Computed values

[AM05] strontianite (SrCO3) (space group Pnma, No. 62): isotropic shear modulus = 30.2 GPa, isotropic Young's modulus = 77.4 GPa, isotropic Poisson's ratio = 0.279, elastic constant C11 = 71.5 GPa, elastic constant C12 = 29.6 GPa, elastic constant C13 = 38.8 GPa; vs measured: shear modulus 32 GPa (strontianite (aragonite type), single crystal, 298 K, from single-crystal stiffnesses, Brillouin spectroscopy)
[HSEsol] NaI (space group Fm-3m): isotropic shear modulus = 9.59 GPa, isotropic Young's modulus = 24.3 GPa, isotropic Poisson's ratio = 0.265, elastic constant C11 = 36.0 GPa, elastic constant C12 = 7.8 GPa, elastic constant C13 = 7.8 GPa; vs measured: shear modulus 8.4 GPa, Young's modulus 22 GPa, Poisson's ratio 0.28, C11 30.3 GPa (295 K), C12 9.12 GPa (cubic, single crystal)
[PBE+D3] huntite-type GdFe3(BO3)4 (remark: D3 may have made this false): isotropic shear modulus = 48.4 GPa, isotropic Young's modulus = 132 GPa, isotropic Poisson's ratio = 0.363, elastic constant C11 = 293 GPa, elastic constant C12 = 172 GPa, elastic constant C13 = 98.2 GPa
[vdW-DF-cx] orthorhombic CsPbBr3 (space group Pnma): isotropic shear modulus = 6.65 GPa, isotropic Young's modulus = 17.7 GPa, isotropic Poisson's ratio = 0.329, elastic constant C11 = 29.4 GPa, elastic constant C12 = 12.1 GPa, elastic constant C13 = 16.8 GPa; vs measured: Young's modulus 15.8 GPa
[r2SCAN+rVV10] rock-salt BaSe (space group Fm-3m, No. 225): isotropic shear modulus = 23.6 GPa, isotropic Young's modulus = 59.4 GPa, isotropic Poisson's ratio = 0.257, elastic constant C11 = 95.4 GPa, elastic constant C12 = 13.4 GPa, elastic constant C13 = 13.4 GPa
[RPBE] Mg7Si4O14(OH)2 (space group C2, No. 5): isotropic shear modulus = 75.1 GPa, isotropic Young's modulus = 185 GPa, isotropic Poisson's ratio = 0.233
[HSEsol] NbFeSb (space group F-43m): isotropic shear modulus = 98.1 GPa, isotropic Young's modulus = 254 GPa, isotropic Poisson's ratio = 0.293, elastic constant C11 = 390 GPa, elastic constant C12 = 111 GPa, elastic constant C13 = 111 GPa
[r2SCAN+rVV10] wulfenite (PbMoO4) (space group I41/a, No. 88): isotropic shear modulus = 27.9 GPa, isotropic Young's modulus = 74.9 GPa, isotropic Poisson's ratio = 0.344, elastic constant C11 = 120 GPa, elastic constant C12 = 76.6 GPa, elastic constant C13 = 57.9 GPa; vs measured: shear modulus 24.5 GPa (wulfenite, single crystal, 298 K, isotropic average), Young's modulus 66 GPa, Poisson's ratio 0.342 (298 K, Hill average from single-crystal elastic constants, ultrasonic pulse), C11 109 GPa (ultrasound velocities), C12 68.3 GPa (single crystal), C13 53 GPa (ultrasound velocities)
[OFR2] Si: isotropic shear modulus = 65.8 GPa, isotropic Young's modulus = 160 GPa, isotropic Poisson's ratio = 0.220, elastic constant C11 = 162 GPa, elastic constant C12 = 62.2 GPa, elastic constant C13 = 62.2 GPa; vs measured: shear modulus 66.5 GPa, Young's modulus 165 GPa, Poisson's ratio 0.28 (cubic), C11 165.7 GPa (single crystal, 293 K, ultrasonic), C12 63.9 GPa (cubic, single crystal, 298 K), C13 63.9 GPa (single crystal, literature standard; sample axes, axes 1 and 2 not cube axes)
[LDA] NbRh3 (space group Pm-3m): isotropic shear modulus = 173 GPa, isotropic Young's modulus = 436 GPa, isotropic Poisson's ratio = 0.259, elastic constant C11 = 474 GPa, elastic constant C12 = 216 GPa, elastic constant C13 = 216 GPa
[PBE] hcp Mg: isotropic shear modulus = 18.1 GPa, isotropic Young's modulus = 46.6 GPa, isotropic Poisson's ratio = 0.286, elastic constant C11 = 60.9 GPa, elastic constant C12 = 27.5 GPa, elastic constant C13 = 21.4 GPa; vs measured: shear modulus 17 GPa (approximate engineering value), Young's modulus 45 GPa (hexagonal), Poisson's ratio 0.277 (hcp (A3)), C11 60 GPa (hcp, single crystal), C12 26.2 GPa (hcp, single crystal, 298 K), C13 20.8 GPa (hcp, single crystal, 298 K)
[optB88-vdW] brownmillerite-type Ca2Fe2O5: isotropic shear modulus = 49.8 GPa, isotropic Young's modulus = 132 GPa, isotropic Poisson's ratio = 0.328, elastic constant C11 = 187 GPa, elastic constant C12 = 94.7 GPa, elastic constant C13 = 90.6 GPa
[PBEsol] CdSb-type ZnSb: isotropic shear modulus = 31.7 GPa, isotropic Young's modulus = 80.1 GPa, isotropic Poisson's ratio = 0.264, elastic constant C11 = 98.2 GPa, elastic constant C12 = 35.0 GPa, elastic constant C13 = 35.4 GPa; vs measured: shear modulus 32.2 GPa (at 300 K, from ultrasonic elastic constants), Young's modulus 80.6 GPa (single crystal, 300 K, Hill average of ultrasonic elastic constants), Poisson's ratio 0.253 (single crystal, 300 K, Hill average of ultrasonic elastic constants)
[LAK] NaBrO3 (space group P213, No. 198): isotropic shear modulus = 20.6 GPa, isotropic Young's modulus = 52.7 GPa, isotropic Poisson's ratio = 0.276, elastic constant C11 = 72.8 GPa, elastic constant C12 = 22.4 GPa, elastic constant C13 = 22.4 GPa; vs measured: shear modulus 16.69 GPa (cubic, single crystal, 300 K, Hill average of single-crystal constants, adiabatic, ultrasonic pulse), Poisson's ratio 0.265 (cubic, single crystal, 298 K, Hill average of single-crystal constants, adiabatic, ultrasonic pulse), C11 55.6 GPa (single crystal), C12 17.6 GPa (single crystal)
[BLYP] L12 Zr3Al: isotropic shear modulus = 48.0 GPa, isotropic Young's modulus = 123 GPa, isotropic Poisson's ratio = 0.278, elastic constant C11 = 136 GPa, elastic constant C12 = 70.2 GPa, elastic constant C13 = 70.2 GPa; vs measured: Young's modulus 135 GPa (L1_2)
[optB86b-vdW] xenotime HoPO4: isotropic shear modulus = 66.4 GPa, isotropic Young's modulus = 174 GPa, isotropic Poisson's ratio = 0.311, elastic constant C11 = 290 GPa, elastic constant C12 = 31.9 GPa, elastic constant C13 = 100 GPa; vs measured: Young's modulus 170 GPa (polycrystal, 98% dense), Poisson's ratio 0.299 (polycrystal, 98% dense)
[PBEsol] W5B21 (space group P63/m, No. 176): isotropic shear modulus = 250 GPa, isotropic Young's modulus = 585 GPa, isotropic Poisson's ratio = 0.169
[r2SCAN+D4] Ta4AlC3 (space group P63/mmc): isotropic shear modulus = 160 GPa, isotropic Young's modulus = 398 GPa, isotropic Poisson's ratio = 0.239, elastic constant C11 = 492 GPa, elastic constant C12 = 138 GPa, elastic constant C13 = 145 GPa; vs measured: shear modulus 132 GPa, Young's modulus 324 GPa (β, 413 MAX phase), Poisson's ratio 0.23 (β)
[vdW-DF2] rock-salt EuSe: isotropic shear modulus = 28.7 GPa, isotropic Young's modulus = 69.7 GPa, isotropic Poisson's ratio = 0.213, elastic constant C11 = 99.2 GPa, elastic constant C12 = 11.1 GPa, elastic constant C13 = 11.1 GPa; vs measured: C11 116 GPa (cubic, 77 K), C12 12 GPa (cubic, 77 K)
[r2SCAN] rhombohedral BiFeO3: isotropic shear modulus = 39.5 GPa, isotropic Young's modulus = 106 GPa, isotropic Poisson's ratio = 0.341, elastic constant C11 = 226 GPa, elastic constant C12 = 122 GPa, elastic constant C13 = 48.6 GPa; vs measured: C11 215 GPa (by acoustic pump-probe spectroscopy, on a single crystal)
[PBE] helvine (Be3Mn4Si3O12S): isotropic shear modulus = 44.2 GPa, isotropic Young's modulus = 117 GPa, isotropic Poisson's ratio = 0.324, elastic constant C11 = 157 GPa, elastic constant C12 = 87.7 GPa, elastic constant C13 = 87.7 GPa
[LDA] AlTi4N3 (space group P63/mmc, No. 194): isotropic shear modulus = 168 GPa, isotropic Young's modulus = 403 GPa, isotropic Poisson's ratio = 0.201, elastic constant C11 = 455 GPa, elastic constant C12 = 118 GPa, elastic constant C13 = 120 GPa; vs measured: shear modulus 127 GPa (polycrystal, under 1 vol% TiN), Young's modulus 310 GPa, Poisson's ratio 0.22 (polycrystal, 295 K, ultrasonic pulse-echo)
[BLYP] ferrite (Fe): isotropic shear modulus = 64.3 GPa, isotropic Young's modulus = 171 GPa, isotropic Poisson's ratio = 0.331, elastic constant C11 = 240 GPa, elastic constant C12 = 133 GPa, elastic constant C13 = 133 GPa; vs measured: shear modulus 82 GPa (polycrystal, electrolytic), Young's modulus 210 GPa (α, 293 K), Poisson's ratio 0.28 (α, 293 K), C11 237 GPa (bcc, 250 K), C12 140 GPa (α, 298 K)
[HSEsol] wurtzite CdSe (space group P63mc, No. 186): isotropic shear modulus = 16.6 GPa, isotropic Young's modulus = 45.4 GPa, isotropic Poisson's ratio = 0.363, elastic constant C11 = 78.7 GPa, elastic constant C12 = 46.4 GPa, elastic constant C13 = 39.6 GPa; vs measured: shear modulus 15.3 GPa, Young's modulus 50 GPa, Poisson's ratio 0.37, C11 74.1 GPa (hexagonal, single crystal, constant electric field), C12 45.2 GPa (single crystal, 298 K), C13 39.26 GPa (wurtzite, single crystal, 298 K, adiabatic)